DFT results

formula  symmetry  system  theory  remark  resistivity ρ at 300 K [micro-ohm cm]  measured
fcc Cu  -  +1.6% biaxial strain in (001), no Poisson relaxation  PBEsol  -  1.8  unstrained Cu (fcc, Fm-3m): resistivity 1.69 μΩ cm
breithauptite (NiSb)  -  +3% strain applied along the [0001] axis  r2SCAN  -  8.6  -
face-centered cubic Pd  -  -  r2SCAN  -  9.6  resistivity 10.5 μΩ cm (fcc, 295 K)
fcc Al  -  -2% strain applied along the [001] axis  PBEsol  -  2.3  unstrained Al (Fm-3m): resistivity 2.82 μΩ cm (bulk)
face-centered cubic Re  -  -  r2SCAN  -  12.0  Re (hcp, P63/mmc): resistivity 19.3 μΩ cm (293 K)
B2 AlCo  -  ε_biax = -1% in the (001) plane  PBEsol  -  3.9  unstrained AlCo (Pm-3m): resistivity 14 μΩ cm (295 K)
D022 NbAl3  I4/mmm  -  r2SCAN  doubtful  21.8  -
AlLi  Fd-3m, no. 227  fixed LiZn cell  PBEsol  -  31.0  unstrained AlLi (Fd-3m): resistivity 27 μΩ cm (295 K)
Ni3Si  Pm-3m, no. 221  uniaxial ε_[110] = -2.4%, ε_⊥ = 0  PBEsol  doubtful  32.0  unstrained Ni3Si (Pm-3m): resistivity 80 μΩ cm (295 K, lower end of the range 80–90 quoted in a review's table)
Mo  Im-3m  +2.25% shear strain between [110] and [001]  PBEsol  -  5.3  unstrained Mo (Im-3m): resistivity 5 μΩ cm (bulk)
MoP  P-6m2  -  PBEsol  -  10.2  -
B2Y  P6/mmm, no. 191  fixed ScB2 cell  r2SCAN  -  16.3  unstrained B2Y (phase not stated): resistivity 39 μΩ cm (298 K, probably sintered sample)
AlB2-type NbB2  P6/mmm  at 6 GPa  r2SCAN  -  8.8  NbB2 (P6/mmm) at ambient pressure: resistivity 32 μΩ cm (300 K)
fcc Pt  -  at a pressure of 6 GPa  r2SCAN  -  9.1  Pt (fcc, Fm-3m) at ambient pressure: resistivity 9.8 μΩ cm (273 K)
hcp Mg  P63/mmc  at 4 GPa  PBEsol  -  3.2  Mg (hexagonal, P63/mmc) at ambient pressure: resistivity 4.45 μΩ cm (298 K)
Ga3Ni2  P-3m1, no. 164  -  PBEsol  -  7.1  -